{"formula": "wurtzite GaN", "sg": "P63mc", "case": "+1% uniaxial strain along [1-100]", "measured": "unstrained GaN (wurtzite, P63mc): band gap 3.4 eV (optical)", "xc": "HSE06@PBE", "theoretical smallest direct gap [eV]": 2.863}
{"formula": "Ca3SiS", "sg": "P3m1", "case": "at 2 GPa", "xc": "DFT (r2SCAN)", "theoretical smallest direct gap [eV]": 1.020}
{"formula": "AlAs₄LiSn₂", "sg": "I4̄, no. 82", "case": "at 3 GPa", "xc": "PBE+D3(BJ)", "theoretical smallest direct gap [eV]": 0.906}
{"formula": "Br₆GeZn", "case": "sheet", "xc": "HSE06@PBE", "theoretical smallest direct gap [eV]": 2.630}
{"formula": "delafossite CuInO2", "sg": "R-3m", "case": "+1.6% biaxial strain in the (11-20) plane", "xc": "DFT (r2SCAN)", "theoretical smallest direct gap [eV]": 1.013}
{"formula": "ordered MoS₁.₅Se₀.₅", "sg": "P3m1, no. 156", "case": "+1% uniaxial strain along [11-20]", "xc": "HSE06@PBE", "theoretical smallest direct gap [eV]": 1.896}
{"formula": "cubic perovskite CaCl₃K", "xc": "revPBE+D3(BJ)", "theoretical smallest direct gap [eV]": 5.340}
{"formula": "orthorhombic SiSe2", "sg": "Ibam", "xc": "GW (G0W0@PBE)", "theoretical smallest direct gap [eV]": 3.420}
{"formula": "SnAl2HfO6", "sg": "P4/mmm", "case": "at 6 GPa", "xc": "optB88-vdW+U", "theoretical smallest direct gap [eV]": 2.382}
{"formula": "BiI₃", "sg": "P3̄1m, no. 162", "measured": "BiI3 (R-3): smallest direct gap 1.96 eV (single crystal, spectroscopic ellipsometry)", "xc": "rev-vdW-DF2", "theoretical smallest direct gap [eV]": 2.193}
{"formula": "S₄SnTi", "sg": "P3̄m1, no. 164", "xc": "HSEsol", "theoretical smallest direct gap [eV]": 1.326}
{"formula": "Cs2Pt3S2Se2", "sg": "Fmm2", "case": "+3% uniaxial strain along [100]", "xc": "HSE06@PBE", "theoretical smallest direct gap [eV]": 2.506}
{"formula": "Ge7Si5", "sg": "P3m1", "xc": "DFT (PBEsol)", "theoretical smallest direct gap [eV]": 0.533}
{"formula": "wurtzite AlN", "measured": "band gap 6.2 eV (2H, 300 K)", "xc": "GW (G0W0@PBE)", "theoretical smallest direct gap [eV]": 5.970}
{"formula": "BaSe", "sg": "P6₃/mmc, no. 194", "case": "at 0.5 GPa, started as wurtzite", "measured": "BaSe (NaCl type, Fm-3m) at ambient pressure: smallest direct gap 3.66 eV (single crystal, 2 K, direct gap at X point)", "xc": "HSEsol", "theoretical smallest direct gap [eV]": 3.147}
{"formula": "CdK₂Se₄Si", "sg": "I4̄, no. 82", "xc": "HSEsol", "theoretical smallest direct gap [eV]": 2.829}
{"formula": "ordered Sn₀.₁₂₅Si₀.₈₇₅", "sg": "P4̄3m, no. 215", "xc": "GW (G0W0@PBEsol)", "theoretical smallest direct gap [eV]": 0.607}
{"formula": "In8Se7S", "sg": "P3m1", "xc": "HSE06@PBE", "theoretical smallest direct gap [eV]": 0.870}
{"formula": "Cl₄Zr", "sg": "P2/c, no. 13", "xc": "DFT (r2SCAN)", "theoretical smallest direct gap [eV]": 4.047}
{"formula": "GeSbSe", "sg": "Pnna, no. 52", "case": "+1.5% biaxial strain in the (001) plane", "xc": "HSE06@PBE", "theoretical smallest direct gap [eV]": 1.167}
{"formula": "cubic GaSb", "measured": "band gap 0.72 eV (sphalerite, at Γ)", "xc": "hybrid DFT (HSE06)", "theoretical smallest direct gap [eV]": 0.682}
{"formula": "BiI₆Li₂Rb", "sg": "Fm3̄m, no. 225", "xc": "DFT (PBEsol)", "theoretical smallest direct gap [eV]": 2.385}
{"formula": "Br₅CdClCs₂Sn", "sg": "Amm2, no. 38", "case": "at 2 GPa", "xc": "MS2", "theoretical smallest direct gap [eV]": 1.425}
{"formula": "O₄Sn₃Zn", "sg": "P4mm, no. 99", "xc": "HSE06@PBE", "theoretical smallest direct gap [eV]": 2.296}